First-principles data

Within SCAN+rVV10, SnPtSe₄ (C2/m, monoclinic) is found to have a mean atomic volume of 23.8 Å3/atom.
Within HSE06, Fe3CuSi4 (R3) (remark: doubtful) is found to have a mean atomic volume of 11.2 Å3/atom.
Within PET-OMat-S (machine-learned potential), CuSnSiP₃ (Cm, monoclinic) is found to have a mean atomic volume of 20.5 Å3/atom.
Within MS2, Fe3Ge (Fm-3m) is found to have a mean atomic volume of 11.5 Å3/atom. In experiments on Fe3Ge (P63/mmc), the volume is 12.21 Å³/atom (diffraction).
SmAg2Zn (C2/c) was studied in PBEsol, where its mean atomic volume equals 20.5 Å3/atom.
Within PET-MAD-S 1.6 (machine-learned potential), Ba3Mg4Zn2Sb6 (P31m) (-1.6% uniaxial strain along [11-20]) is found to have a mean atomic volume of 31.0 Å3/atom.
Ta4Ir5Bi5 (I-4) was studied in PBEsol, where its mean atomic volume equals 21.9 Å3/atom.
Ti₂WCu₆ (P6/mmm, hexagonal) (under 4.5 GPa pressure) was studied in SevenNet-0 (machine-learned potential), where its mean atomic volume equals 13.2 Å3/atom.